Y2O3 (space group R-3c), -0.75% biaxial strain in the (0001) plane / DFT (PBEsol) / atomic volume: 14.2 A^3/atom; vs observed: unstrained Y2O3 (Ia-3): volume = 15.07 Å³/atom (298 K, diffraction)
CNZr2 (space group P4/mmm), -3% uniaxial deformation along [001] / MACE-MPA-0 (machine-learned potential) / atomic volume: 12.3 A^3/atom
SbAlP2 (space group P-4m2) / HSEsol / calculated energy band gap: 0.00 eV
ScCu (space group Pm-3m), on the lattice of YCu / DFT (PBEsol) / density of states within about 0.2 eV of the Fermi energy: 0.813 states/eV per atom / mean magnitude of the group velocity on the Fermi surface: 4.323 10⁵ m/s
CoW (space group Pm-3m), fixed TaCo cell / PET-OMat-S (machine-learned potential) / highest Γ-point phonon frequency of the simulation cell: 97.38 cm^-1
BrCsI5RbSi (space group Imm2), +2.4% equibiaxial strain in (001) / r2SCAN meta-GGA / ΔE vs. the undeformed cell: 1.802 meV per atom / mean in-plane normal stress in the tension-positive convention: 0.287 GPa
CoCrI2S2, nanosheet / PBEsol+U / net magnetic moment μ: 0.83 Bohr magnetons per atom
F2I2PbSr (space group R-3m), fixed BaSrF2I2 cell / DFT (PBEsol) / calculated energy band gap: 2.75 eV
Bi3Ge4ScTe10 (space group Pm) / r2SCANh (remark: doubtful: the step to a band edge, which was taken from another method's bands, may not hold here) / calculated energy band gap: 1.08 eV
Co6Sn5Y3 (space group Immm) / DFT (PBE) / heat of formation: -0.35 eV/atom
C2Ca-II (space group C2/c) / DFT-LDA / atomic volume: 14.9 A^3/atom; vs observed: C2Ca (P-1): volume = 16.32 Å³/atom (diffraction)
O4TaY (space group I41md), fixed ScTaO4 cell / r2SCAN meta-GGA / electron effective mass m*: 0.93 m₀
ReVS2Se2 (space group P-6m2) / revPBE (remark: doubtful: it includes the strain energy of another functional's geometry) / heat of formation: -0.38 eV/atom
CuSn3 (space group Pm-3m) / WC (remark: doubtful: it includes the strain energy of another functional's geometry) / total energy with respect to the P63/mmc structure: 63.04 meV per atom
AlCdInO4 (space group R3m), +2% uniaxial deformation along [0001] / DFT (PBE) (remark: doubtful) / distance from Al to its farthest first-shell neighbor: 1.935 Å
CdSiO3 (space group R32), on the lattice of ZnSiO3 / DFT (PBEsol) / mean NN distance: 1.814 Å / average nearest-neighbor distance at the 3-coordinate Cd site: 2.025 Å
AlAs4GaN3P3 (space group P3m1) / PET-OMat-S (machine-learned potential) (remark: doubtful: it relaxed to a cell whose proportions differ from the given one's by over 8%) / heat of formation: 0.19 eV/atom
Al4Se3S (space group P3m1), -1.5% biaxial strain in the (0001) plane / revPBE+D3(BJ) / atomic volume: 22.5 A^3/atom
ordered AlP0.5Sb0.5 (space group P4/mmm) / WC / calculated energy band gap: 0.00 eV
SeTeW (space group Pm) / PBE+D3(BJ) / atomic volume: 22.9 A^3/atom
O3SnZr (space group R3m) / PBE+D3(BJ)-ATM / calculated energy band gap: 2.77 eV
Ta2Zr (space group I4/mmm), +1.5% uniaxial deformation along [001] / DFT-LDA / density of states within about 0.2 eV of the Fermi energy: 1.307 states/eV per atom / ΔE vs. the undeformed cell: 1.546 meV per atom / uniaxial stress σ (positive in tension): 2.006 GPa
orthorhombic CsPbBr3 (space group Pnma) / DFT-LDA / hole eff. mass (directional harmonic avg.): 1.296 m₀; vs observed: hole mass = 0.26 m_e (angle-resolved photoelectron spectroscopy)
CdSnO3 (space group R32) / HSE06@PBE / calculated direct band gap: 1.939 eV; vs observed: CdSnO3 (Pnma): optical gap = 3.0 eV (at an unstated temperature)